Compound, Symmetry, experiment, Theory, Remark, Volume [Å³/atom]
CGePb₂, "Cm, monoclinic", -, r2SCAN, -, 24
B1 SeSr, -, volume 30.23 Å³/atom (diffraction), PBE, -, 31
Ca₂O₆SnZr, "Fm3̄m, cubic", -, MACE-MPA-0 (machine-learned potential), -, 14
GeIrRuSi, "P4mm, tetragonal", -, SevenNet-0 (machine-learned potential), doubtful: it relaxed to a cell whose proportions differ from the given one's by over 8%, 14